Simulation summary

When N substituting for O (next to 3 Cd and 1 Zn) in CdZnO2 (space group R3m) (1 in 14) is calculated with PBE, the substitutional energy is 4.6 eV.
We ran PBEsol on a (11-20)-oriented surface of h-tungstia (space group P6/mmm) (8.6 Å thick layer) (remark: doubtful: the cells may differ in a second way, such as a distortion that only some of them made, so their differences needn't come from the stated change) and found that its γ_surf is 1.3 J m⁻².
We ran PBEsol on the (11-20) surface of Cd2SSe (space group P3m1) (6.3 Å film) and found that its valence band maximum below the vacuum level is 6.0 eV.
We ran vdW-DF-cx on a (11-20)-oriented surface of CdHgS2 (space group P3m1) (8.3 Å thick layer) (remark: doubtful: it includes the strain energy of another functional's geometry) and found that its γ_surf is 0.4 J m⁻².
When a (111)-oriented surface of nickel (Ni) (6.0 Å thick layer) is calculated with PBE (remark: doubtful: it includes the strain energy of another functional's geometry), the γ_surf is 1.9 J m⁻². Experimentally, Ni (Fm-3m) has a mean surface energy of 1.94 J/m² (at melting point, in vacuum, zero creep).
When Al7InP6As2 (space group C2) is calculated with PBE, the electron effective mass is 0.37 m_0.
We ran PBE on neutral V_S (site 5 of 8) in a sheet of BiIr2NbS8 (cell size N_atoms = 36) (remark: doubtful) and found that its valence band maximum below the vacuum level is 5.8 eV.
When a 2D form of FeNiI4 is calculated with PBE (remark: doubtful: the moment doesn't fit the electron count, so bands are partly filled on this k-mesh), the largest atomic spin magnetic moment is 3.251 μ_B.
We ran PBE on Co substituting for Mg in magnesite (MgCO3) (space group R-3c) (1 in 8) and found that its cell spin magnetic moment is 3 μ_B and its largest atomic spin magnetic moment is 2.619 μ_B.
We ran r2SCAN on a (010)-oriented surface of WGeSi (space group Cm) (6.9 Å thick layer) and found that its DOS near E_F (about ±0.2 eV) is 0.633 states/eV per atom.
We ran PBEsol+D3(BJ) on Te substituting for Sb in Ga4Al2As5Sb (space group Pm) (1 in 4) (remark: doubtful: it includes the strain energy of another functional's geometry) and found that its substitutional energy is -0.1 eV.
When N_Se in InGaSeTe (space group R3m) (biaxially strained by +1% in the ordered crystal's own (0001) plane, 1 out of 7) is calculated with HSE06, the calculated largest gap near E_F is 0.554 eV, the calculated E_LUMO − E_HOMO is 0.000 eV, the cell spin magnetic moment is 1 μ_B and the largest atomic spin magnetic moment is 0.121 μ_B.
We ran r2SCAN+rVV10 on Se substituting for S (site 4 of 5) in 15R-ZnS (space group R3m) (1 in 20) (remark: doubtful: it includes the strain energy of another functional's geometry) and found that its substitutional energy is 0.5 eV.
When a 2D form of As4Se3S3 is calculated with PBE (remark: doubtful: it includes the strain energy of another functional's geometry), the alloy formation energy referenced to the corresponding As2Se3 and As2S3 sheets is 2.015 meV/atom.
We ran PBEsol on AuGaAl (space group P4mm) and found that its bulk modulus B_0 is 95 GPa.
We ran r2SCAN0 on ilmenite NiTiO3 (space group R-3) and found that its calculated electronic band gap is 5.3 eV.
When a (0001)-oriented surface of hcp cobalt metal (5.9 Å thick layer) is calculated with EAM (force field), the γ_surf is 2.0 J m⁻². When Co (β (HCP), P63/mmc) is measured, the mean surface energy is 2.1 J/m².
We ran RPBE on neutral H_i in cobalt ditelluride (CoTe2) (space group Pnnm) (supercell size: 24 atoms, chemical potential limit: Te-rich) (remark: doubtful: it includes the strain energy of another functional's geometry) and found that its E_f is 1.2 eV.
We ran PBE on Fe_In (site 2 of 3) in In3BAs4 (space group Pm) (16.7% Fe doping) (remark: doubtful: the moment doesn't fit the electron count, so bands are partly filled on this k-mesh) and found that its cell spin magnetic moment is 3.594 μ_B and its largest atomic spin magnetic moment is 2.979 μ_B.
We ran HSE06@PBE on a (001)-oriented surface of SnSi3 (space group Cmcm) (8.0-Å-thick slab passivated with hydrogen) and found that its calculated electronic band gap is 1.8 eV.
When α-quartz SiO2 (space group P3221) is calculated with RPBE (remark: doubtful: it includes the strain energy of another functional's geometry), the formation energy is -2.5 eV atom⁻¹. Measurements on it find a formation enthalpy of -910.94 kJ/mol, or -3.1471 eV/atom (alpha, 298 K).
We ran PBE on a (111)-oriented surface of Cu3Au-type LiAu3 (4.6 Å thick layer) (remark: doubtful: it includes the strain energy of another functional's geometry) and found that its γ_surf is 0.6 J m⁻².
We ran PBEsol on Pd2GeSi (space group Pmn2_1) and found that its mean atomic volume is 15 A^3/atom.
We ran r2SCAN on YB2C2 (space group P4/mbm) and found that its DOS near E_F (about ±0.4 eV) is 0.169 states/eV per atom, its Hill shear modulus is 130.7 GPa, its VRH-averaged elastic modulus E is 316.9 GPa, its C11 is 524.8 GPa, its C12 is 215.4 GPa and its C13 is 38.79 GPa. Experiment gives it a shear modulus of 87 GPa (polycrystal) and a Young's modulus of 207 GPa (polycrystal).